Calculated properties

crystal & symmetry & functional & result & measured \\
\hline
τ-Co₂₁Ti₂B₆ & - & DFT (r2SCAN) & largest site-resolved magnetic moment 2.11 μ_B; magnetisation μ_0M 1.06 T; magnitude of the spin polarization at the Fermi level 47 %; FM stabilisation energy against the most favourable competing order 19 meV per magnetic atom & - \\
Zn2VN3 & Cmc21 & hybrid DFT (HSE06) & theoretical smallest direct gap 2.67 eV; theoretical density 5.38 g/cc; decomposition energy (negative if stable) -42 meV/atom & Zn2VN3 (alloy, P63mc): band gap = 2.15 eV (film, optical transmittance edge) \\
Bi₂CaO₆ & P3̄1m, trigonal & hybrid DFT (HSE06) & volume 15 Å^3/atom & - \\
CdAg₂GeS₄ & Pc, monoclinic & hybrid DFT (HSE06) & theoretical band gap E_g 2.0 eV & CdAg2GeS4 (orthorhombic, Pna2_1, Pna21): band gap = 2.32 eV \\